Ru2Al3 [I4/mmm, No. 139], -0.75% uniaxial deformation along [100] by WC => computed electronic band gap 0.00 eV
Hf2B3C [Imm2] by HSE06 => computed electronic band gap 0.00 eV
Pb4Sn3S6Se [Cm, No. 8], -1% uniaxial deformation along [010] by r²SCAN => computed electronic band gap 0.36 eV
GeTe5 [Cmcm, No. 63] by HSE06 => computed electronic band gap 0.00 eV
Ba2SrInO [P4/mmm, No. 123] by HSE06 => computed electronic band gap 0.00 eV
Ni7Ag2 [P-62m, No. 189], keeping the Ni7Cu2 lattice by HSE06 => computed electronic band gap 0.00 eV
C2H8IN [C2/m, No. 12] by rVV10 => computed electronic band gap 4.19 eV
CuAlS2 (copper aluminium disulphide) [R3m, No. 160] by PBEsol => computed electronic band gap 1.24 eV [experimental value: CuAlS2 (chalcopyrite, I-42d): band gap 3.5 eV]
PbS [I4/mmm] by HSE06 => computed electronic band gap 0.72 eV [experimental value: PbS (Fm-3m): band gap 0.42 eV (300 K)]
NaAlSe2 [I-42d, No. 122], +0.8% uniaxial deformation along [110] by optB86b-vdW => computed electronic band gap 2.67 eV
LiNiI4 [P2/m] by HSE06 => computed electronic band gap 0.00 eV
rutile tin(IV) oxide by PBE0 => computed electronic band gap 3.46 eV [experimental value: band gap 3.8 eV (rutile, powder, UV-vis-NIR diffuse reflectance)]